Computed values

- PbCdS₂O₆ (Pm): DFT-PBEsol volume 13 Å^3/atom
- Ni₃In₂Bi₂ (C2/m): BLYP (remark: doubtful: it relaxed to a cell whose proportions differ from the given one's by over 8%) volume 22 Å^3/atom
- TaWC₂ (Pmm2): MACE-MPA-0 (machine-learned potential) volume 11 Å^3/atom
- Na₃Sc₃Ag₆AsP₅ (P3): PET-MAD-S 1.6 (machine-learned potential) volume 19 Å^3/atom
- Zn₃Al₂O₆ (Cm): SevenNet-l3i5 (machine-learned potential) volume 11 Å^3/atom
- Mg₂ZnO₃ (Immm): PET-OMat-S (machine-learned potential) volume 10 Å^3/atom
- KRbSn₂O₃ (R3̄m): DFT-r2SCAN volume 22 Å^3/atom
- Sn₂Ge₂SeS₂Te (Pm): rev-vdW-DF2 volume 26 Å^3/atom
- cubic ZrN: DFT-PBE volume 12 Å^3/atom; vs expt.: volume 11.99 Å³/atom (diffraction)
- AlRu (R3̄m): DFT-r2SCAN volume 13 Å^3/atom; vs expt.: AlRu (Pm-3m): volume 13.39 Å³/atom (diffraction)
- SnCN2H5IBr2 (Pm): PET-MAD-S 1.6 (machine-learned potential) volume 20 Å^3/atom
- ScGaIn₂O₆ (R3): DFT-PBE volume 13 Å^3/atom